DFT results

formula; space group; system; theory; remark; result; expt.
Cs₂ZnBr₄ (cesium zinc bromide); Pnma, #62; -; HSE06; -; calculated min. direct gap 5.16 eV; -
SrRu₂P₂ (strontium ruthenium phosphide); I4/mmm, #139; -; r2SCAN; -; "calculated density 6.36 g/cm3; energy relative to the most stable decomposition products -220 meV/atom; atomization energy per atom 5.27 eV/atom; total DOS at the Fermi energy 0.31 per eV per atom"; -
Zr₃B₂C₂; R-3m, #166; -; r2SCAN; -; "calculated density 6.36 g/cm3; energy relative to the most stable decomposition products 37 meV/atom; atomization energy per atom 7.37 eV/atom; total DOS at the Fermi energy 0.14 per eV per atom"; -
SrCdSbP; P4/nmm, #129; -; r2SCAN+rVV10; -; "width of the energy window where the principal components of Re ε differ in sign 1.31 eV; C*ab 8; CIE L* 61; a* (CIE 1976 L*a*b*) 2; CIELAB yellow-blue coordinate b* -7; minimum plasma energy over polarizations 0.20 eV"; -
NaSrMoN₃ (sodium strontium molybdenum nitride); Pna2₁, #33; -; r2SCAN; -; ΔEf -0.82 eV/atom; -
Cs3Au3Sb2; R-3m; temperature: 600, carriers: holes, doping: 19; r2SCAN; -; "POP share of the total hole scattering rate at 600 K (pure crystal) 92 %; deformation potential constant for holes 0.8 eV; ε_inf specified in the AMSET settings 7.3"; -
OsTeS; P2₁3, #198; -; r2SCAN; -; ΔEf -0.23 eV/atom; -
ScSnO(BO₃); Pnma, #62; -; r2SCAN+rVV10; -; ΔEf -2.70 eV/atom; -
CaGa₂Te₄ (calcium gallium telluride); I422, #97; -; r2SCAN; -; total (electronic + ionic) dielectric constant 18.2; -
LaRu₂As₂ (lanthanum ruthenium arsenide); I4/mmm, #139; -; r2SCAN+rVV10; -; "calculated density 8.67 g/cm3; energy relative to the most stable decomposition products 6 meV/atom; atomization energy per atom 5.62 eV/atom; total DOS at the Fermi energy 0.45 per eV per atom"; -
stishovite (SiO₂); -; -; r2SCAN; -; "calculated density 4.27 g/cm3; energy relative to the most stable decomposition products 143 meV/atom; atomization energy per atom 6.33 eV/atom"; density = 4.3 g/cm³ (stishovite, approximate value), cohesive energy = 1809.7 kJ/mol (stishovite, 298 K, enthalpy of atomisation from thermochemical data)
intermetallic Na₂InPb; Pmmm, #47; -; r2SCAN+rVV10, for the best-conducting or the mean polarisation; -; ħω_p of the lowest plasmon (most conductive polarisation or polarisation average) 3.30 eV; -
Li₃Al₃(BO₃)₄; I-43d, #220; -; PBEsol; without LO-TO splitting; highest optical phonon frequency at Γ 1389 cm^-1; -
KAlO2; Pbca; -; r2SCAN; -; total (electronic + ionic) dielectric constant 7.5; -
intermetallic Sc₂Os₃Al; P6₃/mmc, #194; -; PBEsol, quasi-harmonic to first order; -; "orientationally averaged linear TEC α at T = 300 K (GGA-PBEsol) 8.1 ppm/°C; mean linear CTE (300–1000 K, PBEsol) 8.7 ppm/°C; mode-averaged Grüneisen parameter at 300 K calculated with the PBEsol functional 2.01; isochoric thermal pressure coefficient at 300 K calculated with the PBEsol functional 4.91 MPa/K"; -
BiCuBr (bismuth copper bromide); R-3m, #166; -; r2SCAN+rVV10; -; "conduction-band density of states effective mass 0.06 m₀; electron effective mass in the lightest direction 0.04 m₀; m*e along the heaviest axis 0.19 m₀; vertical energy gap from the conduction band edge to the next band up 2.08 eV; hole density-of-states effective mass 1.60 m₀; hole effective mass in the lightest direction 0.28 m₀"; -
anti-K2NiF4-type K₄OBr₂; -; -; r2SCAN+rVV10; -; "ω_max(Γ) without LO-TO splitting 301 cm^-1; position of the strongest IR band 301 cm^-1; ratio of strongest-line to total infrared intensity (I_max/I_tot) 45 %; integrated molar absorption coefficient of the strongest IR line 597 km/mol per formula unit; summed intensity of all IR-active modes per unit volume 6.28 km/mol per Å³"; -
KNa₂Sb (potassium sodium antimonide); Fm-3m, #225; -; HSE06; -; net magnetization 0.00 μB per atom; -
NaSrSb (sodium strontium antimonide); P6₃/mmc, #194; -; r2SCAN; -; V/N 31.3 A^3/atom; -
FeAs₂P₂; C222₁, #20; -; r2SCAN; -; total (electronic + ionic) dielectric constant 30.6; -
Sr₂AuO₃ (strontium gold oxide); C2/m, #12; -; r2SCAN; -; "calculated density 7.17 g/cm3; energy relative to the most stable decomposition products 67 meV/atom; atomization energy per atom 4.69 eV/atom"; -
intermetallic Li₂PdAu; P4/mmm, #123; -; r2SCAN; -; net magnetization 0.00 μB per atom; -
NaBaIrH₆ (sodium barium iridium hydride); F-43m, #216; -; at 0 K, r2SCAN; -; "max. clamped EO coefficient rij 4.06 pm/V; maximum clamped electro-optic figure of merit n³r 26.3 pm/V; clamped (n³r/ε)_max with ε along the field 2.83 pm/V"; -
K2TiOF4; Pnma; -; r2SCAN+rVV10; -; calculated band gap 3.37 eV; -
PbGa₂Br₈ (lead gallium bromide); C2/m, #12; -; r2SCAN; -; "highest hole effective mass in any crystal direction 7.09 m₀; energy separation to the next band at the valence band maximum 0.17 eV; minimum energy separation to the next conduction band for states near the CBM 0.36 eV; minimum energy spacing between the highest and second-highest valence bands near the band edge 0.04 eV; larger of mean me* and mean mh* at the r²SCAN level 3.77 m₀; ⟨m*⟩(heavier carrier)/⟨m*⟩(lighter carrier) in r2SCAN 4.41"; -
Ti₃Mo₃Sn₂B (titanium molybdenum tin boride); P-62m, #189; -; a learned potential, which relaxed it where DFT didn't; -; "volume of the structure optimised with an ML potential alone 16.00 A^3/atom; formation energy E_f from a purely MLIP-based relaxation -0.361 eV/atom; energy above hull (E_hull) from relaxation with only a machine learning interatomic potential 38 meV/atom"; -
KCu₂Se₂ (potassium copper selenide); C2/m, #12; -; r2SCAN+rVV10; -; V/N 23.6 A^3/atom; KCu2Se2 (Fmmm): volume = 21.91 Å³/atom (diffraction)
TiH (titanium hydride); P6₃/mmc, #194; -; r2SCAN; -; ΔEf -0.31 eV/atom; -
Ag₃Ir(CN)₆; Cm, #8; -; TASK; -; excess of the minimum direct energy gap over Eg (DFT, TASK functional) 0.25 eV; -
LaRuGe (lanthanum ruthenium germanide); P4/nmm, #129; -; linear response in PBEsol; -; λ 0.50; -
NaMnF3; Pnma; -; harmonic phonons (r2SCAN+U, with PBEsol+U's Born charges); -; "lowest optical phonon frequency at Γ from r2SCAN+U (negative if imaginary) 18 cm^-1; highest zone-centre mode frequency from r²SCAN+U, neglecting LO–TO splitting 468 cm^-1; lowest phonon frequency at cell-doubling wave vectors (r2SCAN+U, negative if imaginary) 35 cm^-1; wavenumber of the largest imaginary mode at the r²SCAN+U level (written as negative, 0 if absent) 0 cm^-1; maximum phonon frequency (r2SCAN+U) 494 cm^-1; mean phonon wavenumber at the r²SCAN+U level 226 cm^-1"; -
BiS₂ (bismuth sulfide); C2/m, #12; -; r2SCAN+rVV10; -; ΔEf -0.37 eV/atom; -